According to LDA, SnP2S6 [R3] has a computed direct gap Eg^dir of 1.29 eV.
According to G0W0@r2SCAN, plus r2SCAN's shift by spin-orbit coupling, CsPbI2Br [Pnma] (on the r2SCAN+rVV10 structure) has a computed direct gap Eg^dir of 2.16 eV.
At the PBE level, Pb3Bi(PO4)3 [Cc] shows a computed direct gap Eg^dir of 3.73 eV.
As measured, TlBr (Pm-3m) has a smallest direct gap of 3.02 eV (CsCl structure, 4.2 K, X6+ to X6-). At the DD-RSH-CAM with spin-orbit coupling level, CsCl-type TlBr [Pm-3m] (at the r2SCAN+rVV10 geometry) shows a computed direct gap Eg^dir of 2.66 eV.
Experimentally, TlBiS2 (R-3m) has a band gap of 0.4 eV. At the HISS level, TlBiS2 [R-3m] (at the r2SCAN+rVV10 geometry) shows a computed direct gap Eg^dir of 1.01 eV.
Measurements on In(OH)3 (Im-3) find a band gap of 5.17 eV. According to r2SCAN, In(OH)3 [R-3] has a computed direct gap Eg^dir of 3.65 eV.
According to r2SCANh, Ni3(BO3)2 [Pnnm] has a computed direct gap Eg^dir of 4.34 eV.
When I (Cmce) is measured, the band gap is 1.3 eV. According to DD-r2SCANH with spin-orbit coupling, orthorhombic I (at the r2SCAN+rVV10 geometry) has a computed direct gap Eg^dir of 1.77 eV.
According to LAK, CaC2 [I4/mmm] has a computed direct gap Eg^dir of 2.91 eV.
At the r2SCANh level, AgPd(IO3)3 [P-1] (at the r2SCAN geometry) shows a computed direct gap Eg^dir of 2.89 eV.
In the lab, Cu2GeS3 (Cc) shows a band gap of 1.59 eV (exciton photoluminescence). According to HSE06 with spin-orbit coupling, monoclinic Cu2GeS3 [Cc] (at the r2SCAN geometry) has a computed direct gap Eg^dir of 1.19 eV.
When CoAs3 (Im-3) is measured, the band gap is 0.25 eV (thermal gap, approximate). At the B3LYP level, skutterudite CoAs3 [Im-3] (at the r2SCAN geometry) shows a computed direct gap Eg^dir of 0.87 eV.
At the HISS level, Ba2SmInSe5 [Cmc2_1] (at the r2SCAN+rVV10 geometry) (remark: 4f levels left out) shows a computed direct gap Eg^dir of 2.33 eV.
At the G0W0@PBE level, La2O2Te [I4/mmm] (at the r2SCAN geometry) shows a computed direct gap Eg^dir of 3.75 eV.
Experimentally, Cs3Cu2I5 (Pnma) has a band gap of 3.8 eV (single crystal). According to HSE06+D3, Cs3Cu2I5 [Pnma] has a computed direct gap Eg^dir of 3.98 eV.
According to mBJ, SnNb2O6 [C2/c] (on the r2SCAN structure) has a computed direct gap Eg^dir of 1.88 eV.
Measurements on GaN (P63mc) find a band gap of 3.39 eV (wurtzite, 298 K). At the LC-ωPBE level, wurtzite GaN [P63mc] (on the r2SCAN structure) shows a computed direct gap Eg^dir of 8.49 eV.
According to CAM-B3LYP, Cs2PdSe8 [I4_1/acd] (at the r2SCAN+rVV10 geometry) has a computed direct gap Eg^dir of 4.76 eV.
When TiOCl (Pmmn) is measured, the band gap is 2.0 eV (orthorhombic FeOCl type, optical spectroscopy). At the PBE0 level, TiOCl [Pmmn] shows a computed direct gap Eg^dir of 3.18 eV.
According to HSE06, AsSeI [P2_1/c] has a computed direct gap Eg^dir of 2.57 eV.
Experimentally, WSe2 (P63/mmc) has a smallest direct gap of 1.73 eV (2H). At the BLYP level, 2H-WSe2 (remark: it relaxed far from the starting structure) shows a computed direct gap Eg^dir of 1.30 eV.
In the lab, AlAs (F-43m) shows a smallest direct gap of 3.1 eV (300 K, at Gamma). According to evGW0, AlAs (at the r2SCAN geometry) has a computed direct gap Eg^dir of 3.31 eV.
At the HSE06+D3 level, BeAl6O10 [P2_1/c] shows a computed direct gap Eg^dir of 7.68 eV.
At the revPBE level, CsMnBr3 [P6_3/mmc] shows a computed direct gap Eg^dir of 2.46 eV.